DFT results

Calculations on Pt substituting for Ni in Ni2Zn3Ge in Fd-3m (1 in 8) with DFT-LDA (remark: doubtful: it includes the strain energy of another functional's geometry) yield a substitution energy of 0.11 eV.
With DFT (PBEsol), we obtain for Ag2O3 (silver(III) oxide) in #43 a volume of 12.4 Å³ per atom. As measured, it has a volume of 12.36 Å³/atom (diffraction).
Calculations on Mg6InGa5 in C2/m with mTASK yield a density of states within about 0.4 eV of the Fermi level of 0.269 states/eV per atom.
Calculations on ZnVAlO4 in #74 with HSE06 hybrid DFT yield a density of states within about 0.4 eV of the Fermi level of 0.000 states/eV per atom and a largest spin moment on one atom of 1.655 μB.
Calculations on CrMnAl in #107 with DFT (PBEsol) yield a calculated band gap of 0.00 eV.
Calculations on Si substituting for Fe (4-fold site) in Fe3O4 in I41/amd (1 in 12) with r2SCAN meta-GGA (remark: doubtful: two programs disagree under PBEsol) yield a substitution energy of -3.66 eV.
With SevenNet-l3i5 (machine-learned potential), we obtain for the (110) surface of V4MoMn5 in P4/mmm (6.0 Å film) a surface energy of 2.99 J/m².
With HSEsol, we obtain for a (11-20) surface slab of KYbS2 (approx. thickness 8 Å, Cs instead of the outermost K) (remark: 4f levels left out) a calculated smallest direct gap of 3.257 eV.
With DFT (PBEsol), we obtain for a neutral vacant sulfur site in ordered In0.5Ga0.5S0.5Se0.5 in #31 (periodic cell with 32 atoms) a mean outward shift of the defect site's first shell of neighbours of -0.345 Å and a largest shift of a host atom of 0.494 Å.
Calculations on the (10-10) face of TaAs (tantalum arsenide) in #194 (14.4 Å thin film) with HSE06 hybrid DFT yield a calculated band gap of 0.00 eV.
Calculations on Ag substituting for Mn in rock-salt MnN in Fm-3m (1 in 16) with HSE06 hybrid DFT (remark: not the ground state) yield a density of states within about 0.4 eV of the Fermi level of 0.199 states/eV per atom, a spin polarisation near the Fermi level of 98.78 %, a net spin moment of the cell of 58 μB and a largest spin moment on one atom of 3.876 μB.
Calculations on platinum on the gold site (11-fold site) in Au4Ag7 in #187 (1 out of 16) with r2SCAN meta-GGA yield a lattice constant a of 9.119 Å, a lattice constant c of 2.809 Å, a mean distance from the doped site to its 11 nearest neighbours of 2.825 Å and a change in volume per atom of -0.321 %.